HSE06 run on Ti2ZnN MAX phase finished: lowest Γ-point phonon frequency excluding acoustic modes (imaginary reported as negative) = 86.44 cm-1
HSE06 run on AlIn3P2AsSb (P1, no. 1), ε = +2% along [010], all other strain components zero finished: mean nearest-neighbour distance = 2.514 Å, min. As–1NN distance = 2.511 Å, distance from arsenic to the furthest atom in its first coordination sphere = 2.694 Å
PBEsol run on RbTlSe (R3m, no. 160) finished: ΔHf = -0.7 eV per atom
r2SCAN run on Ti2RhPtGa2 (P-6m2, no. 187) finished: resistivity ρ at 300 K = 31 uOhm cm
PET-OMAD-S (machine-learned potential) run on Mo6PtIr (Pm-3, no. 200) (remark: without LO-TO splitting) finished: highest Γ-point phonon frequency = 255 cm-1
r²SCAN+rVV10 run on Cd3Zn4O7 (R3m, no. 160) finished: cell volume per atom = 13 Å³ per atom
WC run on palladium diselenide (P2_1/c, no. 14) (remark: doubtful: the cell's symmetry or starting geometry may have kept it from a lower structure) finished: cell volume per atom = 21 Å³ per atom [experiment: PdSe2 (Pbca): volume 21.20 Å³/atom (diffraction)]
PBEsol run on Al2B2AsP3 (Pm, no. 6) finished: ΔHf = -0.2 eV per atom
PBEsol run on CaSb2SnO6 (R3, no. 146), applied [1-100]–[0001] shear of +2.25% finished: total (electronic + ionic) dielectric constant = 10
PBEsol run on ScTlSnBr6 (P312, no. 149), under uniaxial strain of -1.5% in the [1-100] direction finished: cell volume per atom = 35 Å³ per atom
r²SCAN+rVV10 run on BaCaBiTaO6 (Cm, no. 8) finished: directionally averaged hole effective mass (harmonic mean) = 0.597 m0
PET-OMat-S+D3(BJ) (machine-learned potential) run on 4H-SnS2 (P63mc), -2.4% uniaxial strain along [11-20] finished: cell volume per atom = 22 Å³ per atom
MS-B86bl run on Cu3WAs2 (P-4m2, no. 115) finished: DOS within ~0.2 eV of EF = 0.295 states/eV per atom
PBEsol run on CoPdAg2In (P3m1, no. 156), +2.4% (0001) biaxial strain finished: total magnetic moment per atom = 0.4 Bohr magnetons per atom
rVV10 run on Mg2SnSiP4 (I-4, no. 82) finished: lowest Γ-point phonon frequency excluding acoustic modes (imaginary reported as negative) = 103.0 cm-1
MACE-MPA-0 (machine-learned potential) run on HfTaNbC2 (Imm2), +2% biaxial strain in the (001) plane finished: cell volume per atom = 14 Å³ per atom
LDA run on NaTlSeS2 (Cc, no. 9) (remark: doubtful: it includes the strain energy of another functional's geometry) finished: ΔHf = -0.4 eV per atom
OFR2 run on ordered Ge0.5Si5.5C (R3m, no. 160), under uniaxial strain of -1.6% in the [0001] direction finished: computed band gap Eg = 0.0 eV
PBEsol run on Al2Ga4PAs5 (Pmm2, no. 25) finished: polycrystalline longitudinal sound velocity = 5.336 km s⁻¹, shear sound speed (polycrystalline) = 3.070 km s⁻¹, Debye temperature from elastic constants = 360.7 K
PBEsol run on YScAlN3 (P3m1, no. 156), ε = +2% along [0001], all other strain components zero finished: effective mass of electrons = 0.27 m0
DSH run on TiPtSi (F-43m, no. 216), under 6 GPa finished: computed band gap Eg = 1.6 eV
HSE06 run on La3AuGa2 (P4/mmm, no. 123), -0.75% (001) biaxial strain (remark: without LO-TO splitting) finished: highest Γ-point phonon frequency = 129 cm-1
OFR2 run on tantalum trialuminide (Pm-3m, no. 221) finished: ΔHf = -0.2 eV per atom [experiment: TaAl3 (I4/mmm): formation enthalpy -26.1 kcal/mol (298 K)]
HSE06 run on MgAg2SiTe4 (I-4, no. 82) (remark: without LO-TO splitting) finished: highest Γ-point phonon frequency = 350 cm-1